Task: estimate the DFT (r2SCAN) result for LiPbSb<sub>2</sub> [P-3m1].
Answer: density 7.17 g/cm³, energy above competing phases 154 meV/atom, cohesive energy 2.50 eV/atom and states at Fermi level 0.44 per eV per atom

Task: estimate the r2SCAN+U result for Li<sub>3</sub>CrO<sub>3</sub>F [P2/m].
Answer: largest atomic moment 1.67 μB, magnetisation 0.00 T and lead of parallel spins over the best other order -12 meV per magnetic atom

Q: What does rev-vdW-DF2 give for Bi2InPSe3 [R3m]?
A: The density is 6.65 g/cm³ and the energy above competing phases is 76 meV/atom.

Q: What does DFT (r2SCAN) give for Cs<sub>2</sub>LiGaF<sub>6</sub> [R3m]?
A: The magnetic moment is 0.00 μB/atom.

Task: estimate the r2SCAN+rVV10 result for CsHg2I5 [I4/mcm].
Answer: density 5.35 g/cm³, energy above competing phases 63 meV/atom and cohesive energy 1.84 eV/atom

Q: What does DFT (PBEsol) give for L12 TiIr<sub>3</sub>?
A: The volume is 14.1 Å³/atom.
When it is measured, the volume is 14.21 Å³/atom (diffraction).

Q: What does Boltzmann equation in PET-MAD (on a structure that the potential relaxed and DFT didn't) give for Cu<sub>2</sub>Si<sub>2</sub>Te<sub>5</sub> [Imm2] (temperature: 300, grain: 50)?
A: The free path beyond which half of the heat is carried at 300 K by the Boltzmann equation in a learned potential is 62.9 nm and the mean lattice thermal conductivity in grains of 50 nm at 300 K by the Boltzmann equation in a learned potential is 2.6 W/(m K).

Task: estimate the DFT (r2SCAN) result for SmAgTiO<sub>4</sub> [P-42<sub>1</sub>m] (remark: 4f moments left out).
Answer: magnetic moment 0.00 μB/atom

Q: What does DD-r2SCANH with spin-orbit coupling give for Zn(OH)I [Cc]?
A: The excess of the least direct gap over the band gap by DD-r2SCANH is 0.03 eV.

Q: What does DFT (r2SCAN) give for MgHg<sub>2</sub>Cd<sub>3</sub>Zn<sub>2</sub> [Amm2]?
A: The volume is 20.1 Å³/atom.

Q: What does hybrid DFT (HSE06) give for ferruccite (sodium fluoroborate) [Cmcm]?
A: The calculated band gap is 10.25 eV.

Q: What does DFT (r2SCAN) give for K<sub>2</sub>SeBr<sub>2</sub>Cl<sub>4</sub> [I4/m]?
A: The electronic permittivity is 3.80.